Sn4S5Se2Te in Cm, P substituting for Se, 1 in 4
functional: DFT (PBE)
calculated HOMO-LUMO energy gap ΔE_HL: 0.000 eV

HfPbSi4N8 in P1
functional: DFT (PBE)
remark: doubtful
E_f: -0.5 eV atom⁻¹

InAlO3 in C2/m, (001) surface, 11.7 Å film
functional: PBEsol+D3(BJ)
remark: doubtful: it includes the strain energy of another functional's geometry
surface formation energy: 1.9 J m⁻²

BiSb5Se2Te7 in Cm, no. 8, two-dimensional structure, 1 layer
functional: r2SCAN+D3(BJ)
E_f: -0.1 eV atom⁻¹

PtHfSi in F-43m, no. 216, neutral v_Pt, 24-atom cell
functional: mBJ
calculated largest eigenvalue gap in the neighborhood of the Fermi level: 0.708 eV
calculated HOMO-LUMO energy gap ΔE_HL: 0.708 eV

alpha-ZrSi, under -0.75% of biaxial strain in the (010) plane
functional: DFT (PBE)
a: 6.965 Å
lattice constant b: 3.822 Å
unit cell dimension c: 5.282 Å
measured: ZrSi (Pnma): a = 6.968, b = 3.778, c = 5.291 Å (diffraction, on the paper's own axes)

WTaC in P3m1, no. 156, (11-20) surface plane, 4.6 Å film
functional: DFT (PBE)
vacuum work function: 3.8 eV

GaMnNi2 in I4/mmm, no. 139
functional: DFT-LDA
average DOS within approximately ±0.2 eV of the Fermi level: 0.630 states/eV per atom
mean magnitude of the group velocity on the Fermi surface: 3.189 10⁵ m/s
spin polarisation near the Fermi level: -20.28 %
largest on-site spin moment: 3.064 Bohr magnetons
measured: GaMnNi2 (Fm-3m): ordered moment = 2.27 μB (for Mn, 230 K, Mn on Mn site)

HfSSe in Cm, no. 8
functional: DFT-LDA
remark: doubtful: it includes the strain energy of another functional's geometry
E_f: -1.5 eV atom⁻¹

AlTiC2 in R-3m, no. 166
functional: DFT-LDA
average DOS within approximately ±0.2 eV of the Fermi level: 0.455 states/eV per atom
mean magnitude of the group velocity on the Fermi surface: 4.641 10⁵ m/s

SnTaS2 in P63/mmc, no. 194, Se_S, 1 in 16
functional: DFT (PBE)
substitution energy: 0.5 eV

Be4SiGe3As4P4 in Cm, no. 8
functional: DFT (PBE)
density ρ: 3.885 g/cc
average nearest-neighbor distance: 2.256 Å
a: 13.02 Å
lattice constant b: 7.533 Å
unit cell dimension c: 7.515 Å
angle between the a and c axes of the conventional cell: 125.1 deg

Ga2In3P3As2 in Cm, no. 8, neutral v_Ga (next to 3 As and 1 P), 30-atom cell
functional: HSE06 hybrid DFT
calculated largest eigenvalue gap in the neighborhood of the Fermi level: 0.287 eV
calculated HOMO-LUMO energy gap ΔE_HL: 0.000 eV

InAgAu3 in P3m1, no. 156, neutral v_Ag, 30-atom cell, from the pure elements
functional: DFT-LDA
defect formation enthalpy ΔH_f: 0.7 eV

Ni3Co in P63/mmc, no. 194, (0001) surface plane, 4.0 Å film
functional: DFT (PBEsol)
average DOS within approximately ±0.2 eV of the Fermi level: 1.553 states/eV per atom
spin polarisation near the Fermi level: -76.58 %
largest on-site spin moment: 1.799 Bohr magnetons

SnSi3C4 in P-43m, no. 215, B_C, 1 in 16
functional: r2SCAN meta-GGA
substitution energy: 1.6 eV

InGa3P2As2 in Pm
functional: DFT (PBEsol)
volume: 23 Å^3/atom

Na5InSe4 in P21/m
functional: MACE-MPA-0 (machine-learned potential)
Debye temperature (elastic): 182.1 K

β-SiC, neutral He_i, 54-atom cell
functional: DFT-LDA
calculated largest eigenvalue gap in the neighborhood of the Fermi level: 1.487 eV
calculated HOMO-LUMO energy gap ΔE_HL: 1.487 eV
measured: undoped SiC (3C, zincblende, F-43m): band gap = 2.4 eV (298 K)

SnCu3 in P63/mmc, no. 194
functional: PBEsol+D3
remark: doubtful: it includes the strain energy of another functional's geometry
E_f: 0.0 eV atom⁻¹
measured: SnCu3 (ε): formation enthalpy = -31 kJ/mol (298 K)

CuCoO4 in Cmmm, no. 65
functional: DFT (PBEsol)
magnetic moment per atom: 0.3 μB per atom

AlGa2Sb3 in Imm2, no. 44, (100) surface plane, 4.4 Å film
functional: DFT-LDA
calculated minimum direct band gap: 1.351 eV

SnSi3CGe3 in Cm
functional: PET-MAD-S 1.6 (machine-learned potential)
E_f: 0.2 eV atom⁻¹

Mo in Im-3m, neutral Mo interstitial, 32-atom cell, from the pure elements
functional: EAM (force field)
remark: doubtful
defect formation enthalpy ΔH_f: 7.8 eV

Sc2Ga2SiO8 in C2/m, neutral Ga-on-Sc antisite, 39-atom cell
functional: HSE06 hybrid DFT
calculated largest eigenvalue gap in the neighborhood of the Fermi level: 5.089 eV
calculated HOMO-LUMO energy gap ΔE_HL: 5.089 eV

Ge5SiN8 in I-4, no. 82, neutral v_Ge (site 1 of 2), 28-atom cell
functional: DFT-LDA
total spin magnetic moment of the cell: 4 Bohr magnetons
largest on-site spin moment: 0.743 Bohr magnetons

TlCu2Te2 in I4/mmm, no. 139, neutral Cu_Tl, 25-atom cell
functional: BLYP
average DOS within approximately ±0.4 eV of the Fermi level: 0.365 states/eV per atom

InGaTe2, sheet
functional: r2SCAN meta-GGA
electron affinity χ: 3.8 eV

CoRuSi4 in C2/m, no. 12, (110) surface plane, 10.7 Å film
functional: DFT (PBE)
remark: doubtful: it includes the strain energy of another functional's geometry
surface formation energy: 1.7 J m⁻²

PdTeSe in P3m1, no. 156, (11-20) surface plane, 9.8 Å film
functional: DFT (PBEsol)
vacuum work function: 4.6 eV

OsSe2, (001) slab, about 9 Å thick, with Te for the outermost Se
functional: DFT (PBEsol)
electron affinity χ: 4.4 eV

Zn3CdO4 in P3m1, no. 156, neutral v_Zn (site 1 of 3), 32-atom cell
functional: DFT (PBE)
mean radial displacement of the defect's first coordination shell (positive outward): 0.203 Å
max. displacement of host atoms: 0.231 Å